MgTi₂Ir in Fm3̄m
functional: PBEsol+DMFT
largest local d moment surviving at long times in the paramagnet: 0.252 μ_B
instantaneous d-shell moment (maximum over sites): 1.686 μ_B
mass enhancement m*/m: 1.252

SrGe₂Br₆ in C2/m
functional: DD-RSH-CAM
calculated direct band gap: 4.186 eV

LuIr in P6₃/mmc, +1.2% uniaxial strain along [0001]
functional: DFT-PBEsol
volume per atom: 21.1 Å³ per atom
experiment: unstrained LuIr (Pm-3m): volume 18.46 Å³/atom (diffraction)

Co₂PdNi₂ in C2/m
functional: optB88-vdW
remark: doubtful: it includes the strain energy of another functional's geometry
ΔE_f: 0.07 eV per atom

Sn3SiGe4 in Amm2
functional: AM05
volume per atom: 27.1 Å³ per atom

Ti3W2Zn in Cmmm
functional: DFT (r2SCAN)
volume per atom: 15.7 Å³ per atom

Bi₆WO₁₂ in R3̄, +3% shear strain between [1-100] and [11-20]
functional: DFT (r2SCAN)
average nearest-neighbor distance: 2.071 angstrom
distance from bismuth to the closest atom in its first coordination shell: 2.149 angstrom
maximum first-shell Bi–neighbour separation r_max: 2.995 angstrom

ZrPt2S2Se4 in P3m1, +1.5% shear strain between [11-20] and [1-100]
functional: vdW-DF2
E_strain: 0.762 meV atom⁻¹
σ_shear: 0.649 GPa

YZnPO in P4/nmm
functional: DFT-PBEsol
wavenumber of the lowest-lying optical phonon at the Brillouin zone centre (negative if imaginary): 54.01 cm-1
lattice thermal conductivity at room temperature, averaged over x, y and z: 7.556 W m⁻¹ K⁻¹
κ_L perpendicular to c at room temperature: 9.248 W m⁻¹ K⁻¹
lattice contribution to the c-axis thermal conductivity at room temperature: 4.172 W m⁻¹ K⁻¹
orientation-averaged phonon thermal conductivity at room temperature for isotopically pure material: 7.669 W m⁻¹ K⁻¹

MgZn₄S₃Se₂ in R3m, +3.6% uniaxial strain along [1-100]
functional: optB88-vdW+U
volume per atom: 21.9 Å³ per atom

Cd₄Zn₃S₅Te₂ in R3m, -0.5% biaxial strain in the (0001) plane
functional: Stillinger-Weber (force field)
volume per atom: 24.6 Å³ per atom

Cs₂Na₂SeIBr in I4mm
functional: DFT-PBEsol
conduction-band effective mass: 0.35 m_e

double perovskite Ba2ScTaO6 in Fm-3m
functional: DD-RSH-CAM
calculated direct band gap: 5.886 eV
experiment: band gap 4.66 eV (powder, diffuse reflectance)

InGaAl4P2As4 in Cm, on the lattice of InGaAl4P2Sb4
functional: HISS+SOC
calculated E_g: 1.63 eV

Cs2SrF4 in I4/mmm, -1% biaxial strain in the (001) plane
functional: DFT-PBEsol
E_strain: 1.079 meV atom⁻¹
average in-plane stress (σ_xx + σ_yy)/2 (tensile > 0): -0.756 GPa

SnPb₅S₂Se₄ in C2/m
functional: HISS
calculated E_g: 0.55 eV

Ni2SiO4 in Fd-3m, +3% biaxial strain in the (111) plane
functional: vdW-DF
calculated E_g: 0.81 eV

Rb₂HgGeSe₄ in I4̄2m
functional: DFT-PBEsol
conduction-band effective mass: 0.43 m_e

Ir₃In₂Al in P4/mmm, +3.6% biaxial strain in the (001) plane
functional: hybrid DFT (HSE06)
wavenumber of the lowest-lying optical phonon at the Brillouin zone centre (negative if imaginary): 68.42 cm-1

SrPb₂SnTe₄ in P4/mmm
functional: DFT (r2SCAN)
hole effective mass m_h* harmonically averaged over directions: 0.172 m_e

TiW₃ in Immm
functional: DFT (r2SCAN)
volume per atom: 15.8 Å³ per atom

PdPtH6 in R-3
functional: DFT-PBEsol
remark: without LO-TO splitting
maximum zone-center phonon frequency (no LO-TO splitting): 1983 cm-1

Sr₄As₂HBr in R3̄m
functional: DFT (r2SCAN)
remark: without LO-TO splitting
maximum zone-center phonon frequency (no LO-TO splitting): 640 cm-1

SiO₂ (silica) in I4̄
functional: HSEsol
calculated E_g: 7.50 eV
experiment: SiO2 (phase not stated): band gap 9.0 eV (300 K)